First-principles data

When O12WY6 (R-3) is measured, the volume is 13.45 Å³/atom (diffraction).
Q: What does PBEsol give for O12WY6 [R-3, no. 148]?
A: The volume is 13 Å³ per atom.

Q: What does r2SCAN give for NiPtAl2 [P4/mmm] (on the lattice of RhPtAl2)?
A: The net moment is 0.0 μB per atom.

Q: What does rVV10 give for UNCl (uranium nitride chloride) [P4/nmm, no. 129]?
A: The net moment is 0.7 μB per atom.

In experiments on unstrained BaO (phase not stated), the electron mass is 0.86 m_e (500 to 700 K, polaron, Hall mobility).
Q: What does HSE06 give for BaO (barium monoxide) [Pm-3m, no. 221] (on the lattice of SrO)?
A: The mean electron mass is 0.40 electron masses.

When Zn0.6Mg0.4O (alloy, wurtzite, P63mc) is measured, the optical gap is 4.35 eV (film, 298 K, direct-gap plot, excitonic edge, barrier layer, optical transmittance).
Q: What does r2SCAN give for Mg2Zn3O5 [Imm2] (-1.5% biaxial strain in the (001) plane)?
A: The calculated smallest direct gap is 2.103 eV.

Task: estimate the PBEsol result for CaWO4 [I41/a] (-1.5% uniaxial strain along [001]).
Answer: energy relative to the unstrained cell 1.283 meV/atom and uniaxial stress, positive in tension -1.734 GPa

Q: What does r2SCAN give for a sheet of WSSe?
A: The mean in-plane Young's modulus of the sheet is 135.8 N/m.

Task: estimate the r2SCAN result for CdHg3S4 [P-43m, no. 215].
Answer: onset of strong absorption (10 per μm) 1.962 eV, reflectance at 589 nm 24.60 %, refractive index at 589 nm 2.850, extinction coefficient at 589 nm 0.545, refractive index at 193 nm 2.051 and extinction coefficient at 193 nm 1.626

Experiment gives unstrained CrNNb (P4/nmm) a volume of 11.36 Å³/atom (diffraction).
Q: What does MACE-MPA-0 (machine-learned potential) give for Z phase (CrNNb) (+0.5% uniaxial strain along [110])?
A: The volume is 11 Å³ per atom.

Q: What does HSE12s give for Ca2Cl2OS [C2, no. 5]?
A: The mean electron mass is 0.71 electron masses.

Q: What does r2SCAN give for Cu3La2O6Y [C2/m, no. 12]?
A: The volume is 17 Å³ per atom.

Task: estimate the r2SCAN result for Ga2GeTe [Aem2, no. 39] (remark: doubtful).
Answer: hole mass (harmonic mean over directions) 0.239 m_e

Task: estimate the HSE06 result for USi3 [Pm-3m] (+1% biaxial strain in the (001) plane).
Answer: lowest optical phonon at the zone centre (negative if imaginary) 183.2 cm⁻¹

Task: estimate the vdW-DF-cx result for Fe2Ga2O5 [P-3m1] (no spin).
Answer: density of states within about 0.4 eV of the Fermi level 1.059 states/eV per atom

Q: What does PBEsol give for V2B [I4/mcm]?
A: The energy of formation is -0.6 eV per atom.

Task: estimate the PBEsol result for Co4Ga2MnV [R-3m, no. 166] (-1.5% biaxial strain in the (0001) plane).
Answer: net moment 0.7 μB per atom